DFT results

BC2W2 (space group Imm2) by optPBE-vdW => formation energy from the elements 0.45 eV atom⁻¹
BPd2 (space group I4/mcm) by RPA@r²SCAN => formation energy from the elements -0.08 eV atom⁻¹
Cu2Ga3Sc (space group P6/mmm) by PBEsol => formation energy from the elements -0.31 eV atom⁻¹
MoRhRuW (space group P4mm), superlattice with a 1 + 1 repeat by PBEsol => formation energy from the elements -0.08 eV atom⁻¹
Ga2S2Te (space group I4_1md) by PET-OMat-S (machine-learned potential) => formation energy from the elements -0.57 eV atom⁻¹
Al2CaPd4Sr (space group P2_1/m), superlattice with a 2 + 2 repeat by r2SCAN => formation energy from the elements -0.79 eV atom⁻¹
Al3Pt2 (space group P-3m1) by PBEsol => formation energy from the elements -1.00 eV atom⁻¹ [experiment: formation enthalpy = -475 kJ/mol, or -0.9846 eV/atom (quoted from the de Boer and Pretorius compilations)]
FeGa2Ir4Zn (space group P4/mmm) by PBEsol => formation energy from the elements -0.29 eV atom⁻¹
Au2HfNi2Si4Zr (space group P-4m2), superlattice with a 2 + 2 repeat by vdW-DF (remark: doubtful: it includes the strain energy of another functional's geometry) => formation energy from the elements -0.27 eV atom⁻¹
GeScBiS2Te2 (space group Pmm2), 2 + 2 superlattice by r2SCAN => formation energy from the elements -0.65 eV atom⁻¹
Cu4MoNi3 (space group P-4m2) by BLYP (remark: doubtful: it includes the strain energy of another functional's geometry) => formation energy from the elements 0.18 eV atom⁻¹
AuCu2GaSe4 (space group I-42m) by PBEsol => formation energy from the elements -0.22 eV atom⁻¹
Ag8Bi2InSb (space group P-4m2), superlattice with a 1 + 1 repeat by PET-OMAD-S (machine-learned potential) => formation energy from the elements 0.05 eV atom⁻¹
In4HgSeTeS (space group P2/m), 1 + 1 superlattice by PET-MAD-S 1.6 (machine-learned potential) => formation energy from the elements -0.37 eV atom⁻¹
Hf3Nb3Si2 (space group R32), superlattice with a 1 + 1 repeat by HSE06 (remark: doubtful: it includes the strain energy of another functional's geometry) => formation energy from the elements -0.31 eV atom⁻¹
MoSi2-type AlAu2 by vdW-DF-cx => formation energy from the elements -0.34 eV atom⁻¹ [experiment: AlAu2 (γ): formation enthalpy = -104.7 kJ/mol, or -0.3617 eV/atom]
BCNi2Rh4Sc2 (space group P4/mmm), superlattice with a 1 + 1 repeat by PBEsol => formation energy from the elements -0.58 eV atom⁻¹
CuMnNaSeTe (space group P3m1), superlattice with a 2 + 2 repeat by SevenNet-0 (machine-learned potential) => formation energy from the elements -0.47 eV atom⁻¹
hafnon (HfO4Si) by PBEsol => formation energy from the elements -3.32 eV atom⁻¹ [experiment: formation enthalpy = -2050.6 kJ/mol (hafnon (zircon structure), 298 K, drop solution calorimetry)]
CdSiSr2 (space group Amm2) by PET-OMAD-S (machine-learned potential) => formation energy from the elements -0.34 eV atom⁻¹
MoPdCoNiGe2 (space group P4mm), 2 + 2 superlattice by PET-OMat-S (machine-learned potential) => formation energy from the elements -0.18 eV atom⁻¹
Ga2HfSn4Zr (space group Cmme), superlattice with a 2 + 2 repeat by PBEsol => formation energy from the elements -0.24 eV atom⁻¹
Al2MgS2Se2 (space group P-4), superlattice with a 2 + 2 repeat by r2SCAN => formation energy from the elements -1.29 eV atom⁻¹
A15 V3Ga (space group Pm-3n) by AM05 (remark: doubtful: it includes the strain energy of another functional's geometry) => formation energy from the elements -0.22 eV atom⁻¹
GeTi2 (space group I4/mcm) by MS2 (remark: doubtful: it includes the strain energy of another functional's geometry) => formation energy from the elements -0.64 eV atom⁻¹
Cu4LaLi2P4Y (space group P-3m1), superlattice with a 2 + 2 repeat by r2SCAN => formation energy from the elements -0.92 eV atom⁻¹
GaN2Ti4Zn (space group P-6m2), superlattice with a 1 + 1 repeat by PET-OMAD-S (machine-learned potential) => formation energy from the elements -1.27 eV atom⁻¹
CHf2Zr2 (space group P4/mmm), superlattice with a 3 + 3 repeat by vdW-DF-cx (remark: doubtful: it includes the strain energy of another functional's geometry) => formation energy from the elements -0.29 eV atom⁻¹
AgCuLa4Pd4 (space group Pmmm), superlattice with a 1 + 1 repeat by SOGGA (remark: doubtful: it includes the strain energy of another functional's geometry) => formation energy from the elements -0.52 eV atom⁻¹
CsRbHfF4Br2 (space group Cm), 1 + 1 superlattice by PET-MAD-S 1.6+D3(BJ) (machine-learned potential) (remark: doubtful: it relaxed to a cell whose proportions differ from the given one's by over 8%) => formation energy from the elements -3.18 eV atom⁻¹
Co4NbTa (space group F-43m), superlattice with a 1 + 1 repeat by RPA@PBEsol (remark: doubtful: it includes the strain energy of another functional's geometry) => formation energy from the elements -0.12 eV atom⁻¹
Co2MoNb2Ti2W (space group P4mm), superlattice with a 1 + 1 repeat by r2SCAN => formation energy from the elements -0.08 eV atom⁻¹